First-principles data

compound & space group & case & experimental value & theory & remark & result \\
\hline
BaSrNi$_{2}$Si$_{2}$ & Imma & - & - & HSE06 hybrid DFT & - & theoretical band gap 0.0 eV \\
LiCu$_{3}$TiTe$_{4}$ & P-43m & - & - & r2SCAN meta-GGA & - & lowest optical phonon at the zone centre (negative if imaginary) 59.90 cm⁻¹; mean electronic relative permittivity 8.429; long-wavelength refractive index (mean over directions) 2.903; birefringence (extraordinary less ordinary index) 0.000 \\
ZrCoNiZn & F-43m & +1% strain along [111], no Poisson relaxation & - & GGA-PBEsol & - & density of states within about 0.2 eV of the Fermi level 0.837 states/eV per atom; mean Fermi velocity 3.110 10⁵ m/s; energy relative to the unstrained cell 1.068 meV/atom; uniaxial stress, positive in tension 2.554 GPa \\
BaCuBi & P-6m2 & - & BaCuBi (P63/mmc): volume = 30.43 Å³/atom (diffraction) & PET-OMAD-S (machine-learned potential) & - & volume 30 Å³ per atom \\
Hg$_{2}$SiSe$_{2}$S$_{2}$ & P1 & - & - & GGA-PBEsol & - & shear modulus (Hill average) 18.96 GPa; Young's modulus (Hill average) 48.31 GPa; highest zone-centre vibration of the computed cell 493.0 cm⁻¹; energy of mixing from Hg2SiS4 and Hg2SiSe4 in the I-4 structure 1.245 meV/atom; Poisson's ratio (Hill average) 0.274; longitudinal speed of sound in a polycrystal 3.077 km/s \\
TlPN2 & Fd-3m & - & - & GAM & without LO-TO splitting & highest zone-center phonon 1228 cm⁻¹ \\
W4Nb3 & R-3m & on the lattice of Ta4Nb3 & - & GGA-PBEsol & - & density of states within about 0.2 eV of the Fermi level 0.540 states/eV per atom \\
Pb3SnSTeSe2 & No. 25 & +2% uniaxial strain along [100] & - & PET-OMat-S (machine-learned potential) & - & energy relative to the unstrained cell 1.624 meV/atom; uniaxial stress, positive in tension 0.864 GPa \\